Computed values

* LaPd$_4$Cu (#65): LDA (VWN) density of states within about 0.2 eV of the Fermi level 0.512 states/eV per atom
* HfIr2B2 (I4/mmm): DFT (PBEsol) density of states within about 0.2 eV of the Fermi level 0.256 states/eV per atom, shear modulus (Hill average) 157.5 GPa, Young's modulus (Hill average) 400.1 GPa, elastic constant C11 456.1 GPa, elastic constant C12 237.5 GPa, elastic constant C13 187.3 GPa
* ordered In$_{0.5}$Al$_{0.5}$S (#15): r2SCAN meta-GGA energy of formation -0.97 eV per atom
* ZnTlAlSe$_3$Te (#1), -0.5% isotropic strain within the (001) plane: r2SCAN meta-GGA lowest optical phonon at the zone centre (negative if imaginary) 56.01 cm⁻¹
* CaAg$_2$Ge$_2$ (#139), uniaxial [110] strain of -1%: HSE06 hybrid DFT volume 20.5 Å³ per atom [measured: unstrained CaAg2Ge2 (I4/mmm): volume 20.49 Å³/atom (diffraction)]
* CrB-type NiB, +4.5% shear, axes [100] and [010]: rSCAN density of states within about 0.2 eV of the Fermi level 0.275 states/eV per atom, mean Fermi velocity 4.826 10⁵ m/s
* InGa$_2$NSb$_2$ (#8): r2SCAN meta-GGA density 6.056 g/cm³, mean distance to the nearest neighbour 2.254 Å, lattice constant a 13.52 Å, lattice constant b 3.970 Å, lattice constant c 5.728 Å, β of the conventional cell 114.1 °
* La$_2$AgAuIn$_2$Ga$_4$ (#5): PET-OMat-S (machine-learned potential) volume 22.7 Å³ per atom
* Al3AsSb2 (Imm2), at 4.5 GPa: DFT (PBEsol) lowest optical phonon at the zone centre (negative if imaginary) 53.10 cm⁻¹, mean lattice thermal conductivity at 300 K 25.17 W/(m K), mean lattice thermal conductivity at 300 K with a single isotope of each element 25.57 W/(m K)
* ZnAl$_2$SnN$_4$ (#121): HSE06 hybrid DFT volume 11.8 Å³ per atom
* CdInPS (#160): PET-OMAD-S (machine-learned potential) shear modulus (Hill average) 24.74 GPa, Young's modulus (Hill average) 65.32 GPa, elastic constant C11 100.2 GPa, elastic constant C12 42.35 GPa, elastic constant C13 37.77 GPa, elastic constant C33 107.9 GPa
* Ag$_2$CdGeSe$_4$ (#82): PET-MAD-S 1.6 (machine-learned potential) shear modulus (Hill average) 12.51 GPa, Young's modulus (Hill average) 34.56 GPa, elastic constant C11 60.23 GPa, elastic constant C12 43.99 GPa, elastic constant C13 43.14 GPa, elastic constant C33 55.82 GPa